DFT results

r²SCAN+rVV10 run on Ba10Bi3Sb3 [P-62m] finished: cell volume per atom = 43.3 Å³ per atom
r2SCAN meta-GGA run on SrAg2AsS4 [I222] finished: cell volume per atom = 23.2 Å³ per atom
r2SCAN meta-GGA run on YZr3 [P-6m2] finished: cell volume per atom = 25.4 Å³ per atom
r2SCAN meta-GGA run on O6Rb5U [C2/m] finished: cell volume per atom = 20.7 Å³ per atom
r2SCAN meta-GGA run on La2SrY [R-3m] finished: cell volume per atom = 40.9 Å³ per atom
r²SCAN+rVV10 run on hexagonal antiperovskite Ba3NNa finished: cell volume per atom = 42.7 Å³ per atom
r²SCAN+rVV10 run on Cs4I13OsPr6 [C2/m] finished: cell volume per atom = 44.3 Å³ per atom
r2SCAN meta-GGA run on AsCa5Sn2 [I4/mcm] finished: cell volume per atom = 29.8 Å³ per atom
r²SCAN+rVV10 run on Cl6NaTe [C2/m] finished: cell volume per atom = 27.1 Å³ per atom
r2SCAN meta-GGA run on F8Na3Np [I4/mmm] finished: cell volume per atom = 13.0 Å³ per atom
r²SCAN+U+rVV10 run on Rb6Co3Cl14 [P1] finished: cell volume per atom = 29.9 Å³ per atom
revTPSS run on AgLaSb2 [P4/nmm] finished: cell volume per atom = 25.8 Å³ per atom
r²SCAN+rVV10 run on AlCs6S4 [P6_3mc] finished: cell volume per atom = 37.0 Å³ per atom
r²SCAN+rVV10 run on TaSe4Cl6 [P-1] finished: cell volume per atom = 27.7 Å³ per atom
r2SCAN meta-GGA run on IO12Y6 [R-3] finished: cell volume per atom = 13.8 Å³ per atom
r²SCAN+U run on AgCoF6Li [C2/c] finished: cell volume per atom = 11.9 Å³ per atom
r2SCAN meta-GGA run on CoPdTe6 [P-1] finished: cell volume per atom = 25.9 Å³ per atom
r²SCAN+rVV10 run on MgNa2PaSe4 [P2/m] finished: cell volume per atom = 24.6 Å³ per atom
r2SCAN meta-GGA run on Al2Ca6O [C2/m] finished: cell volume per atom = 26.8 Å³ per atom
r2SCAN meta-GGA run on BiCa3Na2O6 [C2/m] finished: cell volume per atom = 13.6 Å³ per atom
r²SCAN+U run on La2CuCoO6 [P21/c] finished: cell volume per atom = 11.7 Å³ per atom
r2SCAN meta-GGA run on Fe5O8 [C2/m] finished: cell volume per atom = 10.4 Å³ per atom
r²SCAN+rVV10 run on Rb3S7U2 [C2/m] finished: cell volume per atom = 28.4 Å³ per atom
r2SCAN meta-GGA run on Ca8N5 [F-43m] finished: cell volume per atom = 20.4 Å³ per atom
r²SCAN+rVV10 run on CsAgCu2Br6 [P-1] finished: cell volume per atom = 30.2 Å³ per atom
r²SCAN+rVV10 run on Ag2NpBr6 [P-31m] finished: cell volume per atom = 29.4 Å³ per atom
r2SCAN meta-GGA run on OPd2Y4 [I4/mmm] finished: cell volume per atom = 22.1 Å³ per atom
r2SCAN meta-GGA run on FeRuAl2 [I4/mmm] finished: cell volume per atom = 13.1 Å³ per atom
r²SCAN+rVV10 run on BiCa5P2 [I4/mcm] finished: cell volume per atom = 27.1 Å³ per atom
BLYP run on zirconium trichloride [P6_3/mcm] (remark: it relaxed far from the starting structure) finished: cell volume per atom = 83.9 Å³ per atom [experiment: ZrCl3 (C2/m): volume 40.84 Å³/atom (diffraction)]
r²SCAN+U+rVV10 run on Cl6LiMo [P1] finished: cell volume per atom = 23.1 Å³ per atom
r2SCAN meta-GGA run on BCaLa [Cmcm] finished: cell volume per atom = 28.1 Å³ per atom